Simulation summary

formula & space group & system & expt. & functional & remark & result \\
\hline
PtCo₂Ge₆ & #71 & - & - & r2SCAN & - & N(E) within ~0.2 eV of E_F 0.299 states/eV per atom \\
MnFePtNi₅ & #123 & -3% (100) biaxial strain, out-of-plane dimension fixed & - & optB88-vdW & - & N(E) within ~0.2 eV of E_F 0.855 states/eV per atom; spin polarization ratio near the Fermi energy -21.15 %; maximum local spin moment 2.990 Bohr magnetons \\
Ni₄Mg₃Si₃ & #6 & - & - & r2SCAN & - & N(E) within ~0.2 eV of E_F 0.245 states/eV per atom \\
gallium(III) phosphide & #187 & - & - & LDA & - & N(E) within ~0.2 eV of E_F 0.391 states/eV per atom; average v_F 10.85 10⁵ m/s; ΔE relative to the WZ phase 512.7 meV atom⁻¹ \\
Ru₃Rh & #187 & - & - & PBEsol & doubtful & N(E) within ~0.2 eV of E_F 0.832 states/eV per atom; average v_F 5.440 10⁵ m/s; unscreened plasma energy averaged over polarisation directions 7.514 eV; Drude ħω_p (ab-plane component) 8.038 eV; ħω_p,c 6.339 eV; in-plane ρ_0 × λ (⊥ c) 4.857 10⁻¹⁶ Ω m² \\
ordered Sn₀.₅Si₁.₅GeC & #25 & +1.2% biaxial strain parallel to (100) & - & PBE & - & N(E) within ~0.2 eV of E_F 0.222 states/eV per atom \\
WVS₂Se₂ & #156 & -2% biaxial strain parallel to (0001) & - & SCAN & - & N(E) within ~0.2 eV of E_F 0.102 states/eV per atom; spin polarization ratio near the Fermi energy -49.87 %; maximum local spin moment 0.963 Bohr magnetons \\
CrCoNi₂B₄ & #6 & +1.5% (001) biaxial strain, out-of-plane dimension fixed & - & PBEsol & - & N(E) within ~0.2 eV of E_F 0.457 states/eV per atom; E_strained − E_unstrained 7.412 meV atom⁻¹; avg. in-plane stress (+ = tension) 9.786 GPa \\
ZrTi₅ & #187 & - & - & PBEsol & - & N(E) within ~0.2 eV of E_F 1.014 states/eV per atom \\
TaWCo₆ & #187 & - & - & PBE & - & N(E) within ~0.2 eV of E_F 0.947 states/eV per atom \\
FeCoNiSi₆ & #44 & - & - & PBEsol & - & N(E) within ~0.2 eV of E_F 0.394 states/eV per atom \\
fcc cadmium metal & - & - & - & r2SCAN+D3(BJ) & - & N(E) within ~0.2 eV of E_F 0.351 states/eV per atom \\
Li₂AlGa₂As & #156 & +3% biaxial strain parallel to (101̄0) & - & RPBE & - & N(E) within ~0.2 eV of E_F 0.193 states/eV per atom \\
fluorite-type titanium dihydride & - & - & - & rSCAN & - & N(E) within ~0.2 eV of E_F 0.553 states/eV per atom; average v_F 1.977 10⁵ m/s \\
Ti₂HfMoC₄ & #10 & - & - & PBE & - & N(E) within ~0.2 eV of E_F 0.387 states/eV per atom \\
AgAuAl & #160 & cell parameters taken from AgCuAl & - & r2SCAN & - & N(E) within ~0.2 eV of E_F 0.249 states/eV per atom; average v_F 10.19 10⁵ m/s \\
CeCu₂SiGe & #107 & +0.8% biaxial strain parallel to (100) & - & PBEsol & doubtful & N(E) within ~0.2 eV of E_F 1.096 states/eV per atom; spin polarization ratio near the Fermi energy 50.72 % \\
ordered PdNiSi₀.₅Ge₁.₅ & #6 & +2.4% biaxial strain parallel to (001) & - & PBE & - & N(E) within ~0.2 eV of E_F 0.303 states/eV per atom; E_strained − E_unstrained 8.626 meV atom⁻¹; avg. in-plane stress (+ = tension) 3.671 GPa \\
zirconium monosilicide & #65 & - & - & PBE & - & N(E) within ~0.2 eV of E_F 0.449 states/eV per atom; average v_F 4.920 10⁵ m/s \\
RuCo₃GeSi₃ & #146 & ε_[112̄0] = +0.8%, uniaxial & - & PBE & - & N(E) within ~0.2 eV of E_F 0.573 states/eV per atom; spin polarization ratio near the Fermi energy -54.30 %; maximum local spin moment 0.311 Bohr magnetons; E_strained − E_unstrained 0.584 meV atom⁻¹; stress along the uniaxial loading direction (positive for tension) 1.859 GPa \\
PtNiSn₂ & #164 & - & - & PBEsol+SOC & - & N(E) within ~0.2 eV of E_F 0.462 states/eV per atom; average v_F 7.767 10⁵ m/s \\
Ru₆GaSn & #187 & cell parameters taken from Mn₆GaSn & - & PBEsol & - & N(E) within ~0.2 eV of E_F 1.338 states/eV per atom \\
elemental tin & #194 & - & - & PBEsol & - & N(E) within ~0.2 eV of E_F 0.042 states/eV per atom \\
ZrTa₄C₅ & #166 & ε_[0001] = +0.8%, uniaxial & - & r2SCAN & - & N(E) within ~0.2 eV of E_F 0.273 states/eV per atom; E_strained − E_unstrained 1.097 meV atom⁻¹; stress along the uniaxial loading direction (positive for tension) 3.682 GPa \\
TiTaNbC₃ & #107 & cell parameters taken from VTaNbC₃ & - & PBE & - & N(E) within ~0.2 eV of E_F 0.309 states/eV per atom \\
YCd₃ & #225 & - & - & rev-vdW-DF2 & - & N(E) within ~0.2 eV of E_F 0.337 states/eV per atom; average v_F 8.034 10⁵ m/s; G_H 22.38 GPa; Young's modulus (Voigt–Reuss–Hill average) 59.66 GPa; stiffness matrix element C11 74.37 GPa; stiffness matrix element C12 52.07 GPa \\
Pt₂PdNiSi₄ & #6 & applied [100]–[010] shear of +3.6% & - & PBEsol & - & N(E) within ~0.2 eV of E_F 0.262 states/eV per atom; E_strained − E_unstrained 4.600 meV atom⁻¹; shear stress component 2.940 GPa \\
D023 hafnium trialuminide & - & under an applied pressure of 5 GPa & HfAl3 (I4/mmm) at ambient pressure: melting point = 1863 K (assessed phase diagram) & r2SCAN & - & N(E) within ~0.2 eV of E_F 0.266 states/eV per atom; temperature of fusion (T_fus) 2051 K \\
NbWS₄ & #187 & +1.6% biaxial strain parallel to (0001) & - & r2SCAN & - & N(E) within ~0.2 eV of E_F 0.443 states/eV per atom \\
In₃AlNSb₃ & #25 & +0.5% biaxial strain parallel to (001) & - & SCAN & - & N(E) within ~0.2 eV of E_F 0.162 states/eV per atom \\
CoCu & #187 & ε_[112̄0] = -1%, uniaxial & - & WC & - & N(E) within ~0.2 eV of E_F 1.018 states/eV per atom; average v_F 3.109 10⁵ m/s; spin polarization ratio near the Fermi energy -65.17 %; maximum local spin moment 1.573 Bohr magnetons \\
HfTiSi2 & Pmn21 & +2% uniaxial strain along [100] & - & WC & - & N(E) within ~0.2 eV of E_F 0.264 states/eV per atom \\